Formula, Symmetry, System, Functional, Remark, Result, experimental value
BaInTe2F, P4/mmm, -, DFT-HSE06, -, theoretical electronic band gap 0.00 eV, -
LaCoZn3, Pm-3m, at 5 GPa, DFT-r2SCAN, -, volume 18.3 Å³/atom, -
HfWSi2C4, P3m1, P3m1 order with 10% unlike pairs, vdW-DF2, doubtful: it includes the strain energy of another functional's geometry, formation energy per atom -0.03 eV atom⁻¹, -
CsYHgSe3, "Cmcm, No. 63", -, DFT-HSE06, -, theoretical electronic band gap 2.37 eV, "band gap = 2.54 eV (orthorhombic, single crystal, (001) face, measured on (001) crystal face)"
LiTiCoSn, F-43m, -, optPBE-vdW, -, elastic stiffness constant C44 74.79 GPa; ν (Hill average) 0.264; polycrystalline P-wave velocity 5.537 km s⁻¹; isotropic aggregate V_S 3.134 km s⁻¹; elastic-constant Debye temperature T_D 427.1 K, -
FeV2Si2, P4/mbm, -, HLE17, -, N(E) within ~0.2 eV of E_F 0.692 states/eV per atom; spin polarization P close to the Fermi level 19.58 %; largest local spin magnetic moment μ_spin 2.461 Bohr magnetons, -
Hf2ZrGeO8, "Cmmm, No. 65", -, DFT-PBEsol, -, hole effective mass (harmonic mean over directions) 2.010 m₀; Hill shear modulus 107.2 GPa; Hill Young's modulus E_H 277.0 GPa; ν (Hill average) 0.292; polycrystalline P-wave velocity 6.891 km s⁻¹, -
Mo2CAs, "Pmm2, No. 25", -, MACE-MPA-0 (machine-learned potential), doubtful: it relaxed to a cell whose proportions differ from the given one's by over 8%, formation energy per atom 0.05 eV atom⁻¹, -
cubic perovskite BaRuO3, Pm-3m, -, DFT-r2SCAN, -, crystal density 7.301 g/cc; average nearest-neighbour interatomic distance 2.178 Å; lattice constant a 4.024 Å; mean distance d_avg of the 6 nearest atoms from the Ru site 2.012 Å, a = 4.006 Å (powder X-ray diffraction)
TiSn3S7Se, "R3m, No. 160", "+2% uniaxial strain along [0001], other dimensions held", GW (G0W0 from HSE06), -, theoretical electronic band gap 1.58 eV, -
NaMg2AlSeS3, "Cm, No. 8", -2% biaxial strain in the (010) plane, DFT-r2SCAN, -, average electron effective mass 0.27 m₀, -
calcium pyrotantalate, "Fd-3m, No. 227", -1% uniaxial strain along [110], DFT-r2SCAN, -, volume 12.9 Å³/atom, unstrained Ca2Ta2O7 (Fd-3m): volume = 12.67 Å³/atom (diffraction)
RbVBr3, P63/mmc, -, DFT (LDA), -, largest local spin magnetic moment μ_spin 3.104 Bohr magnetons, "ordered moment = 1.5 μB (hexagonal, for V, extrapolated to 0 K)"
TiMnFePt, "Pmmm, No. 47", -, DFT-PBEsol, -, volume 13.3 Å³/atom, -
NaGaCr2O8, "C2/m, No. 12", -, r²SCAN0, -, theoretical electronic band gap 4.52 eV, -
ordered Hf0.5Ti0.5Au, "C2/m, No. 12", +1.2% uniaxial strain along [100], HISS, -, net spin moment 0.41 μ_B/atom, -